Calculated properties

[rev-vdW-DF2] cadmium chloride CdCl2 (space group R-3m, rhombohedral), free-standing 2D crystal, layer count 1: CBM depth below vacuum = 4.34 eV
[LDA] ordered InSb0.5As0.5 (space group P-4m2, tetragonal): Γ-point frequency of the computational cell's topmost phonon branch = 205.6 cm^-1
[HSE06@PBE] zinc-blende SnC (space group F-43m, cubic), (110) facet, d_slab = 7.1 Å, hydrogen termination: calculated direct gap Eg,dir = 2.979 eV
[PBE] TiSi2O6 (space group C222, orthorhombic), Sb on the Ti site (Sb_{Ti}), substituted fraction x = 1/4: a = 5.195 Å, b lattice parameter = 9.551 Å, lattice constant c = 5.878 Å, avg. dopant–NN distance (4 neighbors) = 2.001 Å, change in cell volume per atom = 1.338 %
[r2SCAN] titanium molybdenum nitride TiMoN2 (space group P3m1, trigonal), neutral N-site vacancy (V_{N}) (site 2 of 4), periodic cell with 32 atoms: density of states within about 0.4 eV of the Fermi energy = 0.553 states/eV per atom
[PBE] ordered Al1.5Ga0.5O3 (space group R-3, rhombohedral), neutral Ga-site vacancy (V_{Ga}), periodic cell with 40 atoms: cell spin magnetic moment = 3 μB, maximum spin magnetic moment on a single atom = 0.275 μB
[PBE] Ga4GeS8 (space group C2/m, monoclinic), (110) facet, 7.0-Å-thick slab (remark: doubtful: the cells may differ in a second way, such as a distortion that only some of them made, so their differences needn't come from the stated change): ionisation energy = 6.45 eV
[PET-OMat-S (machine-learned potential)] Ga2NAs (space group Pmn21), (100) surface, 3.6 Å film: surface energy = 0.36 J/m^2
[LDA] ordered In0.5Ga0.5S (space group R3m, rhombohedral): conduction-band effective mass = 0.15 mₑ
[PBE] RuCo5Ni (space group Cm): shortest nearest-neighbor distance = 2.480 Å
[PBE] LiCa2Tl intermetallic (space group Fm-3m, cubic): density of states within about 0.4 eV of the Fermi energy = 0.523 states/eV per atom
[PW91] zirconium tantalum carbide ZrTaC2 (space group P4/mmm, tetragonal) (remark: doubtful: it includes the strain energy of another functional's geometry): ΔH_mix relative to TaC (Fm-3m) and ZrC (Fm-3m) = -5.673 meV/atom
[r2SCAN+rVV10] Cu4OSe (space group P-43m, cubic): calculated energy gap = 1.39 eV
[PET-OMat-S (machine-learned potential)] ordered Sn0.5Si0.5C (space group R3m, rhombohedral), (11-20) facet, 10.0-Å-thick slab: surface energy = 1.75 J/m^2
[PBE] zirconium titanium nitride ZrTi2N3 (space group I4/mmm, tetragonal), Hf on the Ti site (Hf_{Ti}), substituted fraction x = 1/10: a = 3.122 Å, lattice constant c = 13.21 Å, avg. dopant–NN distance (6 neighbors) = 2.225 Å, change in cell volume per atom = 1.393 %
[LDA] ilmenite-type ZnTiO3 (space group R-3, rhombohedral): calculated energy gap = 3.02 eV [lab value: band gap = 3.1 eV]
[LDA] β-Ge3N4 (space group P63/m), (0001) surface, 4.6 Å film: CBM depth below vacuum = 5.87 eV
[PBEsol] strontium hafnium titanium oxide Sr2HfTiO6 (space group I4/m, tetragonal), neutral Hf-site vacancy (V_{Hf}), periodic cell with 40 atoms: cell spin magnetic moment = 4 μB, maximum spin magnetic moment on a single atom = 0.261 μB
[r2SCAN] hafnium tungsten nitride HfWN2 (space group P-6m2, hexagonal), C on the N site (C_{N}), substituted fraction x = 1/18: density of states within about 0.4 eV of the Fermi energy = 0.297 states/eV per atom
[PBE] rock-salt SiC (space group Fm-3m), (001) surface, 16.2 Å film: surface energy = 1.29 J/m^2 [lab value: SiC (phase not stated): mean surface energy = 2.8 J/m² (ceramic)]
[RPBE+D3] lithium gallium oxide LiGaO2 (space group P4/mmm, tetragonal), (110) facet, 4.2-Å-thick slab: ionisation energy = 5.67 eV
[HSE06@PBE] ordered Mg0.25Zn0.75S (space group Pmn21, orthorhombic): calculated direct gap Eg,dir = 3.661 eV [lab value: Mg0.25Zn0.75S (alloy, P63mc): band gap = 3.95 eV (film, 300 K, optical transmission)]
[PBEsol] yttrium aluminum nitride YAl2N3 (space group P21/m, monoclinic), (100) facet, 16.7-Å-thick slab: surface energy = 3.05 J/m^2
[RPBE+D3] In3P2Sb (space group Imm2), (010) surface, 19.4 Å film (remark: doubtful: it includes the strain energy of another functional's geometry): surface energy = 0.72 J/m^2
[LDA] lead selenide PbSe (space group Cmcm, orthorhombic), free-standing 2D crystal, 3-layer slab: ionisation energy = 4.71 eV
[PBE] ordered Cd0.5Zn0.5O (space group R3m, rhombohedral), (11-20) facet, 5.1-Å-thick slab: CBM depth below vacuum = 4.59 eV
[SevenNet-l3i5 (machine-learned potential)] scandium indium aluminum oxide ScInAl2O6 (space group P-3m1, trigonal): lowest zone-center optical phonon frequency (negative if imaginary) = 108.4 cm^-1
[PBE] gallium antimonide GaSb, (110) surface slab, thickness: approx. 13 Å: ionisation energy = 4.48 eV
[rigid-ion Morse (force field)] normal spinel Zn2SnO4: arithmetic mean of the Voigt and Reuss shear moduli = 50.33 GPa, Young's modulus (Voigt–Reuss–Hill average) = 136.5 GPa, elastic stiffness c11 = 179.9 GPa, elastic stiffness c12 = 147.9 GPa, elastic stiffness c44 = 103.0 GPa, Hill-averaged Poisson ratio = 0.356
[PBE] LuScSbBi, (11-20) surface slab, thickness: approx. 9 Å: density of states within about 0.2 eV of the Fermi energy = 0.297 states/eV per atom
[PBEsol+D3] gallium aluminum oxide GaAlO3 (space group R3c, rhombohedral), (11-20) facet, 7.4-Å-thick slab (remark: doubtful: it includes the strain energy of another functional's geometry): surface energy = 2.21 J/m^2
[vdW-DF-C09] manganese gallium germanide MnGaGe (space group P4/nmm, tetragonal): density of states within about 0.4 eV of the Fermi energy = 0.574 states/eV per atom, spin polarisation of the electronic states near the Fermi level = -17.41 %, maximum spin magnetic moment on a single atom = 2.028 μB [lab value: ordered moment = 1.66 μB (Cu2Sb type, for Mn, M(I) site)]